* CuPt-ordered Ga0.5Al0.5As, (11-20) facet, d_slab = 4.0 Å: r²SCAN ionization energy 5.7 eV
* CsCl-type ScCu: SevenNet-l3i5 (machine-learned potential) volume 17 Å³/atom; vs experiment: volume = 17.26 Å³/atom (diffraction)
* GeSnSi2O8 [P3]: PBEsol (remark: doubtful: it includes the strain energy of another functional's geometry) formation energy -2.1 eV/atom
* Au2Bi [Fd-3m], neutral Bi vacancy, 24-atom cell, Au-rich: PBE (remark: doubtful) formation energy 1.4 eV
* monoclinic Ge2SiN4 [No. 11], (010) facet, d_slab = 4.6 Å: HSE06@PBE calculated smallest direct gap 1.667 eV
* δ′-NbN [P63/mmc], (10-10) surface, 12.8 Å film: PBEsol mean distance to the nearest neighbour 2.159 Å, distance between the film's outermost nuclei 11.57 Å, shortest distance between two atoms 2.117 Å
* AlP [Imm2], neutral P-on-Al antisite, under +0.8% of biaxial strain in the (110) plane, 32-atom cell, Al-rich: RPBE (remark: doubtful: it includes the strain energy of another functional's geometry) formation energy 4.3 eV
* orthorhombic Zn4SSeTe2 [No. 25]: HSE06@PBE calculated band gap 1.7 eV
* Zr2Au [I4/mmm], (100) surface, 8.3 Å film: PBE surface energy 1.7 J/m2
* trigonal Li5Al4 [No. 164]: r²SCAN density of states within about 0.2 eV of the Fermi level 0.137 states/eV per atom
* W2S3Se [P-3m1], neutral W vacancy (next to 3 S and 3 Se), 36-atom cell, from the pure elements: LDA (remark: doubtful: it includes the strain energy of another functional's geometry) formation energy 5.5 eV
* monoclinic Al5GaNP2As3 [No. 8], P-site Sn (site 2 of 2), substituted fraction x = 1/6: r²SCAN lattice constant a 14.23 Å, lattice constant b 3.892 Å, lattice constant c 9.161 Å, mean distance from the doped site to its 4 nearest neighbours 2.567 Å, change in volume per atom 2.331 %
* orthorhombic GaAl2As3 [No. 44], (100) facet, d_slab = 8.0 Å: HSE06 calculated band gap 1.8 eV
* SnPbTe2 [P4/nmm], neutral Te vacancy (next to 5 Pb and 1 Sn), 32-atom cell, from the pure elements: PBE (remark: doubtful: it includes the strain energy of another functional's geometry) formation energy 1.6 eV
* trigonal ZrSnS4 [No. 164], S-site As (site 2 of 4), substituted fraction x = 1/24: PBE+D3(BJ) (remark: doubtful: the moment doesn't fit the electron count, so bands are partly filled on this k-mesh) net spin moment of the cell 0.755 μB, largest spin moment on one atom 0.157 μB
* cubic ordered Al0.75Ga0.25P [No. 215], neutral vacancy on the Ga sublattice, 32-site supercell: PBE (remark: doubtful: the moment doesn't fit the electron count, so bands are partly filled on this k-mesh) net spin moment of the cell 1.889 μB, largest spin moment on one atom 0.170 μB
* wurtzite GaN [No. 186], Ga-site Fe, substituted fraction x = 1/24: r²SCAN+rVV10 substitution energy 1.7 eV
* orthorhombic CoNiB [No. 46], (010) facet, d_slab = 9.8 Å: r²SCAN net magnetic moment 0.5 μB/atom
* monoclinic CoPt2NiSi4 [No. 6], Pt-site Ag (next to 2 Co, 2 Pt and 6 Si), +0.5% biaxial strain in the (001) plane (indexed on the ordered cell), 25% Ag doping: PBEsol density of states within about 0.4 eV of the Fermi level 0.304 states/eV per atom
* hexagonal TiMoN2 [No. 187], Mo-site Sb, 25% Sb-doped: LDA density of states within about 0.4 eV of the Fermi level 0.427 states/eV per atom
* rock-salt ZrN [Fm-3m], P substituting for N, 1 in 16: PBEsol density of states within about 0.4 eV of the Fermi level 0.319 states/eV per atom
* cubic NbAu [No. 221]: PBE density of states within about 0.4 eV of the Fermi level 1.371 states/eV per atom, Drude plasma energy (mean over directions) 4.652 eV, resistivity times mean free path, ρλ (mean over directions) 9.012 10⁻¹⁶ Ω m², energy of mixing from Nb and Au in the Im-3m structure 107.5 meV/atom
* LuSe, thin (110)-oriented layer, thickness of about 10 Å, with substitution of the outermost Lu by Sn: PBEsol work function 3.6 eV
* face-centered cubic Au: LDA density of states within about 0.4 eV of the Fermi level 0.309 states/eV per atom, Drude plasma energy (mean over directions) 9.060 eV, resistivity times mean free path, ρλ (mean over directions) 8.387 10⁻¹⁶ Ω m²; vs experiment: plasma energy = 9.03 eV